| formula | symmetry | system | theory | remark | result | lab value |
|---|---|---|---|---|---|---|
| Ba2HfRuO6 | P4/mmm, No. 123 | - | r2SCAN | not the ground state | length of lattice vector a 4.095 angstrom; unit-cell edge length c 8.181 angstrom; mass density 7.869 g/cm3; average nearest-neighbour interatomic distance 2.196 angstrom; shortest bond length from Ba to its first coordination sphere 2.851 angstrom; longest Ba–X distance (X = first-shell neighbor) 2.938 angstrom | - |
| wurtzite Si0.5Ge0.5 | - | - | r2SCAN | - | average volume per atom 21.3 A^3/atom | - |
| beta-NaS | - | biaxially strained by +1.5% in the (11-20) plane | PBEsol | - | average volume per atom 22.0 A^3/atom | unstrained NaS (R-3m): volume = 26.23 Å³/atom (diffraction) |
| TiFePt3Ni3 | P-4m2, No. 115 | keeping the CoFePt3Ni3 lattice | PBEsol | - | calculated energy gap 0.00 eV | - |
| HfMoC2 | P4/mmm | - | PBEsol | - | second-order elastic constant C13 118.1 GPa; second-order elastic constant C33 679.1 GPa; second-order elastic constant C44 171.2 GPa; ν_VRH 0.232; vL (polycrystal) 7.110 km/s; transverse acoustic velocity vT in polycrystalline form 4.201 km/s | - |
| Mg4Ni3 | C2/m, No. 12 | biaxially strained by -1.5% in the (001) plane | PBEsol | - | N(E) within ~0.2 eV of EF 0.609 states/eV per atom; elastic strain energy 1.677 meV atom⁻¹; average in-plane stress (tensile positive) -1.076 GPa | - |
| Mn3S4 | Fd-3m, No. 227 | - | PBE | not the ground state | average volume per atom 18.6 A^3/atom | - |
| CaTiO3 | Pm-3m | on the lattice of PbTiO3 | PBEsol0 | - | calculated energy gap 3.86 eV | unstrained CaTiO3 (orthorhombic, Pnma): band gap = 3.6 eV |
| Ti2ZrS3Se3 | P3m1 | - | r2SCAN | doubtful | N(E) within ~0.2 eV of EF 0.141 states/eV per atom | - |
| Si5C3Ge2 | I-4m2, No. 119 | biaxially strained by +1.6% in the (001) plane | PBE+D3(BJ) | - | N(E) within ~0.2 eV of EF 0.192 states/eV per atom; average in-plane stress (tensile positive) 2.445 GPa | - |
| Cd2SSe | P-6m2 | +2.4% biaxial strain in the (0001) plane | r2SCAN | - | elastic strain energy 8.938 meV atom⁻¹; average in-plane stress (tensile positive) 2.821 GPa | - |
| WMoC | Pna21, No. 33 | - | PBEsol | - | calculated energy gap 0.00 eV | - |
| CdTiO2S | P4/mmm, No. 123 | - | MACE-MPA-0 (machine-learned potential) | - | lowest optical-branch frequency at the BZ center (negative for an imaginary mode) -175.5 1/cm | - |
| ordered In0.25Ga0.75Te0.25Se0.75 | P3m1, No. 156 | ε_[11-20] = +3%, uniaxial | PET-OMat-S+D3(BJ) (machine-learned potential) | - | average volume per atom 27.4 A^3/atom | - |
| rock-salt YSe | - | biaxially strained by +1.2% in the (001) plane | LDA | - | lowest optical-branch frequency at the BZ center (negative for an imaginary mode) 206.3 1/cm | - |
| Mn2Au3Ni3 | P-4m2, No. 115 | - | LDA | - | maximum atom-resolved spin moment 3.625 Bohr magnetons | - |
| Ba10InAl10Pb | Pmm2 | - | MACE-MPA-0 (machine-learned potential) | - | average volume per atom 32.9 A^3/atom | - |
| MgSc2NbO6 | R32 | - | PBEsol | - | average volume per atom 11.7 A^3/atom | - |
| Sc2GaBi3 | P-6m2, No. 187 | biaxially strained by -0.75% in the (11-20) plane | PBE | - | N(E) within ~0.2 eV of EF 0.648 states/eV per atom; elastic strain energy 0.291 meV atom⁻¹; average in-plane stress (tensile positive) -0.262 GPa | - |
| Hg6S3SeTe2 | P3m1, No. 156 | - | PBEsol | doubtful | formation energy per atom -0.13 eV per atom | - |
| AgCu2Ge | Pm, No. 6 | ε_[010] = -4.5%, uniaxial | RPBE | - | N(E) within ~0.2 eV of EF 0.265 states/eV per atom | - |
| Na2SrSiS4 | P-421m, No. 113 | - | PBEsol | - | me* 0.34 m₀ | - |
| Ca2BiNbO6 | Pmm2 | - | PBE | doubtful | me* 2.29 m₀ | - |
| ZrPtSe4 | P2/c, No. 13 | biaxially strained by +1% in the (100) plane | PBE+D3(BJ) | - | elastic strain energy 1.494 meV atom⁻¹; average in-plane stress (tensile positive) 1.051 GPa | - |
| 1T-HfSe2 | P-3m1, No. 164 | - | PBE+D3(BJ) | - | average volume per atom 24.2 A^3/atom | - |
| TiPt2NiSi4 | Pm, No. 6 | - | PBEsol | - | N(E) within ~0.2 eV of EF 0.577 states/eV per atom | - |
| Ca2ZnN2 | I4/mmm, No. 139 | biaxially strained by +2.4% in the (001) plane | PBE | doubtful | me* 0.36 m₀ | - |
| MnFeF4 | Cmmm, No. 65 | - | r2SCAN | - | net spin moment 0.17 Bohr magnetons per atom | - |
| Se | P3121, No. 152 | - | PBE+D3(BJ) | - | mass density 5.409 g/cm3; average nearest-neighbour interatomic distance 2.445 angstrom; length of lattice vector a 4.045 angstrom; unit-cell edge length c 5.134 angstrom; average nearest-neighbor distance at the 2-coordinate Se site 2.445 angstrom | density = 4.79 g/cm³ (α, blue, hexagonal, 293 K), a = 4.36, c = 4.95 Å (gray (hexagonal)) |
| ordered Bi2Se0.5Te2.5 | - | atomically thin sheet, +3.6% in-plane uniaxial strain perpendicular to the shortest lattice vector | PBE+D3(BJ) | - | CBM depth below vacuum 4.72 eV | - |
| CoNiCu | Imm2 | +3% biaxial strain in the (100) plane, other dimensions held | PBE | - | net spin moment 0.78 Bohr magnetons per atom | - |
| ordered AlP0.25As0.75 | Pmm2, No. 25 | - | GFN1-xTB (tight binding) | - | GH 30.53 GPa; E_Hill 79.71 GPa; ν_VRH 0.305; HV (empirical estimate) 4.610 GPa; vL (polycrystal) 5.578 km/s; transverse acoustic velocity vT in polycrystalline form 2.952 km/s | - |